Computed values

| Formula | Symmetry | Case | Method | Remark | Result | expt. |
|---|---|---|---|---|---|---|
| AgCs3Sn4 | #115 | - | r2SCAN+rVV10 | - | cell volume per atom 44 A^3/atom | - |
| NaO3Pu | #62 | - | DFT-r2SCAN | - | highest magnetic moment on any atom 2.75 μ_B; saturation magnetic polarisation J_s 0.51 T; E(lowest non-FM order) − E(FM) 13 meV per magnetic atom | - |
| O6OsTi2 | #51 | - | DFT-r2SCAN | - | net magnetization 0.0 μB/atom | - |
| TlIn7P8 | P-42m | - | evGW0 | - | calculated band gap 1.2 eV | - |
| CsNO2 | #152 | - | DFT-HSE06 | - | calculated band gap 4.3 eV | - |
| AlLa4N3 | #107 | - | DFT-r2SCAN | - | ΔE_f -1.3 eV atom⁻¹ | - |
| PdSc2Te2 | #139 | - | r2SCAN+rVV10 | - | ΔE_f -1.0 eV atom⁻¹ | - |
| Al3GeNi4 | #229 | (321) slab, no spin | DFT-r2SCAN | - | surface formation energy 1.6 J/m^2 | - |
| LiNi2O8Si2Ti | #7 | - | r2SCAN+U | - | density 4.15 g/cm3 | - |
| GeHfTe4 | #36 | neutral germanium-site vacancy, Ge-rich | r2SCAN+rVV10 | - | formation enthalpy 1.4 eV | - |
| Al2In6N10SnZn | #1 | compare: mixture | LDA against the same mixture relaxed again | - | ΔE_LDA vs. competing-phase mixture 21 meV atom⁻¹ | - |
| Bi5La5Pt2 | #164 | - | r2SCAN+D4 | - | ΔE_f -1.2 eV atom⁻¹ | - |
| IrPd2BiSbTe | Pnma | - | DFT-PBEsol | - | cell volume per atom 21 A^3/atom | - |
| As3In4Sb | #31 | - | DFT-HSE06 | - | calculated direct band gap 0.38 eV; calculated fundamental gap including spin–orbit effects 0.23 eV | - |
| Al3VO6 | R-3 | - | DFT-HSE06 | - | HSE06 bulk modulus 250 GPa; G_HSE06 138 GPa; elastic modulus E at the HSE06 level 349 GPa | - |
| La3O12Sb5 | #217 | - | DFT-r2SCAN | - | calculated direct band gap 3.65 eV | - |
| NO2Ti2 | #166 | - | DFT-r2SCAN | - | ΔE_f -2.6 eV atom⁻¹ | - |
| O2SbTl | #15 | (010) slab | DFT-r2SCAN | on (010), nearest to O | r2SCAN E_act for surface dissociation of H2O (gas-phase initial state) 0.39 eV; E_a(H2O* dissociation, r2SCAN) 0.57 eV; r2SCAN transition-state energy for H2O dissociation 0.39 eV | - |
| Bi7InS12 | #6 | - | r2SCAN+rVV10 | - | cell volume per atom 25 A^3/atom | - |
| InS | #12 | - | DD-r2SCANH with spin-orbit coupling | - | calculated band gap 1.8 eV | InS (Pnnm): band gap 1.9 eV (single crystal, 300 K, optical measurements) |
| Ba2F4TeZn | #38 | - | DFT-r2SCAN | - | ΔE_f -3.2 eV atom⁻¹ | - |
| CaPd4Al | I4/mmm | (116) surface | DFT-r2SCAN | - | electron work function 4.0 eV | - |
| GeSr5Te3 | #63 | - | r2SCAN+rVV10 | - | cell volume per atom 38 A^3/atom | - |
| Li7O6Ta | #146 | - | DFT-HSE06 | - | calculated direct band gap 6.35 eV | - |
| CsNaBa2Hg2Se2S2F2 | C2/m | - | r2SCAN+rVV10 | - | ΔE_f -1.9 eV atom⁻¹ | - |
| NbS2Sn | #14 | - | r2SCAN+rVV10 | - | net magnetization 0.0 μB/atom | - |
| Ag2BaS4Si | #121 | - | DD-r2SCANH with spin-orbit coupling | - | DD-r²SCANH direct–fundamental gap difference E_g,dir − E_g 0.50 eV | - |
| As4Cs4TiZr | #23 | - | DFT-r2SCAN | - | bulk modulus 20 GPa | - |
| As3Ca2Sr3 | #193 | - | r2SCANh | - | calculated band gap 0.3 eV | - |
| Cu2F6Ga2S | #227 | - | DFT-r2SCAN | - | calculated band gap 0.1 eV | - |
| CrRu15GaGe15 | R3 | - | r2SCANh | - | ΔE_f -0.3 eV atom⁻¹ | - |
| B6Ga | #12 | - | DFT-r2SCAN | - | ΔE_f 0.1 eV atom⁻¹ | - |